First-principles data

Crystal & Symmetry & System & Method & Remark & Result & experiment \\
\hline
NiFe$_2$VO$_6$ & Pc, #7 & - & r²SCAN & - & magnetization M 0.0 Bohr magnetons per atom & - \\
Pb(PF$_6$)F & P$\bar{1}$, #2 & - & LDA & - & V/N 12 Å^3/atom & - \\
Hf4In3 & P6/mmm & - & r²SCAN & - & magnetization M 0.0 Bohr magnetons per atom & - \\
rock-salt barium monotelluride & Fm$\bar{3}$m, #225 & - & PBE & - & magnetization M 0.0 Bohr magnetons per atom & - \\
Ba$_2$InI$_3$F$_2$ & I4/mmm, #139 & - & r²SCAN & - & formation energy per atom -2.5 eV atom⁻¹ & - \\
MgFeMo$_2$O$_8$ & C2/m, #12 & - & r2SCAN+U & - & theoretical bandgap 1.7 eV & - \\
Tl4TaS4I & P63 & - & r2SCAN+rVV10 & - & density 6.49 g/cm^3; energy relative to competing phases 83 meV per atom; cohesive energy 3.85 eV atom⁻¹ & - \\
YPt5 & P63mc & - & r²SCAN & the magnetic order is undecided & highest magnetic moment on any atom 0.10 μB; saturation magnetization 0.05 T; magnitude of the spin polarisation P at the Fermi energy 4 %; energy by which FM order is favored over the best competing order 0.8 meV per magnetic atom & - \\
NaYCl4 & P2/c & - & r2SCAN+rVV10 & - & formation energy per atom -2.5 eV atom⁻¹ & - \\
pilsenite (Bi$_4$Te$_3$) & R$\bar{3}$m, #166 & - & rev-vdW-DF2 & - & V/N 35 Å^3/atom & volume 34.22 Å³/atom (diffraction) \\
NaAlH4 & C2 & - & PBE & - & bulk modulus 10 GPa & - \\
Sr$_2$ScP$_2$Cl & P$\bar{3}$m1, #164 & NM calculation & r²SCAN & - & shear modulus μ 31 GPa; Young's modulus of elasticity 78 GPa & - \\
K$_2$OsTaO$_6$ & Fm$\bar{3}$m, #225 & - & r²SCAN & - & V/N 12 Å^3/atom & - \\
Fe$_2$ZnGaAl$_4$ & Cmmm, #65 & - & r²SCAN & - & density 4.78 g/cm^3; energy relative to competing phases 45 meV per atom; cohesive energy 3.64 eV atom⁻¹ & - \\
Lu4B2O9 & P1 & - & HSE06 & - & formation energy per atom -3.3 eV atom⁻¹ & - \\
MnSbO$_4$ & P$\bar{1}$, #2 & - & r2SCAN+rVV10 & - & magnetization M 0.0 Bohr magnetons per atom & - \\